Calculated properties

At the DFT-r2SCAN level, tetragonal CaMn₄Al₈ (space group I4/mmm, #139) shows a rigidity modulus of 68 GPa and a Young's modulus of elasticity of 160 GPa.
At the DFT-r2SCAN level, the (10-2) surface of Au5GeO4 (space group P21/c) shows a γ_surf of 0.5 J m⁻².
At the DFT-r2SCAN level, Nb4AlC3 (space group P63/mmc) shows a mean atomic volume of 13 Å3/atom.
According to DFT-r2SCAN, the cubic Sc₃GaC(100) surface (space group Pm3̄m, #221) (remark: on the Sc2C side of (100), next to Ga and Sc) has a r2SCAN activation energy for dissociation of adsorbed N₂ of 0.42 eV and a dissociative chemisorption energy of N₂ with fragments on neighbouring sites at the r²SCAN level of -4.98 eV.
According to DFT-r2SCAN, cubic UNi₄Pt (space group F4̄3m, #216) has a theoretical energy gap of 0.0 eV.
In experiments on MgGeN2 (Pna21), the band gap is 4.28 eV (film, optical transmittance). According to G0W0 with spin-orbit coupling, wurtzite-derived MgGeN₂ has a theoretical energy gap of 4.6 eV.
At the r²SCAN+rVV10 level, RbTl2In2 (space group I4/mmm) shows a mean atomic volume of 32 Å3/atom.
At the DFT-r2SCAN level, the orthorhombic NaSrTa₂O₆(001) surface (space group Cmmm, #65) (slab: large) shows an adsorption energy E_ads of F at the r2SCAN level of -3.091 eV.
According to r²SCAN+rVV10, orthorhombic CuZn₃InS₅ (space group C222₁, #20) has a formation energy per atom of -0.8 eV per atom.
At the DFT-r2SCAN level, the trigonal Ca₅Ta₄O₁₅(0001) surface (space group P3̄c1, #165) shows an ionisation energy of 5.7 eV.
At the the study of adsorption in HSE06+D4 (starting from r²SCAN's structures) level, the double perovskite La₂MgTiO₆(010) surface shows an energy of adsorption of OH from the D4-corrected HSE06 hybrid functional of 1.05 eV.
At the PBE0 level, monoclinic Ca₇Mg₄AuO₁₂ (space group Cm, #8) shows a D_calc of 4.34 g/cm³ and an energy relative to competing phases of 139 meV per atom.
According to r²SCAN+rVV10, the monoclinic Ba₂WO₃F₄(100) surface (space group Cc, #9) has a γ_surf of 0.7 J m⁻².
According to r²SCAN+rVV10, rhombohedral BiZnO₃ (space group R3, #146) has a formation energy per atom of -1.3 eV per atom.
According to DFT-r2SCAN, the (101) surface of Fe3Si2O8 (space group P21/c) has a γ_surf of 0.9 J m⁻².
At the DFT-r2SCAN level, orthorhombic TmAcO₃ (space group Pnma, #62) shows a D_calc of 9.55 g/cm³ and an energy relative to competing phases of -33 meV per atom.
According to HSEsol, ScIn31Te32S16 (space group Cm) has a formation energy per atom of -0.5 eV per atom.
According to DFT-r2SCAN, LiPd4Au4 (space group I4/mmm) has a formation energy per atom of -0.2 eV per atom.
At the DFT-r2SCAN level, a neutral vacant Fe site (Va_Fe) in orthorhombic FeB₂ (space group Pmmn, #59) shows a change in net magnetic moment per vacancy of 0.16 Bohr magnetons.
At the r²SCAN+U with independent particles and HSE06's gap, where absorption reaches 1 per μm level, ilmenite-type MnTiO₃ (gap: HSE06, wavelength: 589, thickness: 500) (remark: by direct transitions alone, 0.06 eV above the indirect gap) shows an E(α = 1 μm⁻¹) of 3.64 eV.
According to DFT-r2SCAN, L12 YIn₃ has a B0 of 61 GPa.
At the DFT-r2SCAN level, hexagonal Lu₂OsIr₃ (space group P6₃/mmc, #194) shows a total magnetic moment per atom of 0.0 μ_B/atom.
At the DFT-r2SCAN level, cubic MgCd₃O₄ (space group P4̄3m, #215) shows a Wulff shape elongation of 1, an equilibrium morphology flatness of 1, a weighted surface energy γ̄ (Wulff shape) of 1.04 J m⁻², an energy of formation of a 5 nm nanocrystal of -1.455 eV per atom and a sphericity Ψ of the equilibrium particle shape of 0.909.
At the r²SCAN+rVV10 level, CaAl2Si2-type BaMg₂As₂ (space group P3̄m1, #164) shows a formation energy per atom of -1.2 eV per atom.